Calculated properties

Within r2SCAN, BaSi6N8O (Imm2) (-3.6% biaxial strain in the (001) plane) is found to have a calculated VBM–CBM gap of 4.76 eV.
TiLa2MgO6 (C2/m) (+2.4% uniaxial strain along [001], other dimensions held) was studied in HISS, where its calculated VBM–CBM gap equals 5.64 eV.
CuSr2O3 (Immm) (-1.2% biaxial strain in the (001) plane) was studied in HSE06, where its calculated VBM–CBM gap equals 0.00 eV. In the lab, unstrained CuSr2O3 (single-chain cuprate, Immm) shows a band gap of 1.5 eV.
ZnMgO2 (C222) was studied in HSE06, where its calculated VBM–CBM gap equals 3.73 eV. In the lab, Mg0.5Zn0.5O (alloy) shows a band gap of 4.5 eV (film).
AgCuTi (P63/mmc) was studied in optB88-vdW, where its calculated VBM–CBM gap equals 0.00 eV.
Within rSCAN, Sn3O4 (P21/c) (+1.2% biaxial strain in the (100) plane) is found to have a calculated VBM–CBM gap of 2.15 eV. In experiments on Sn3O4 (P21/c), the band gap is 2.46 eV (powder, nanostructure, UV-vis diffuse reflectance).
Within LDA, Sn3Si7 (R3m) (on the lattice of Ge3Si7) is found to have a calculated VBM–CBM gap of 0.00 eV.
Within r2SCAN+SOC, CuAu-I-type PdMn (+3% uniaxial strain along [001]) is found to have a calculated VBM–CBM gap of 0.00 eV.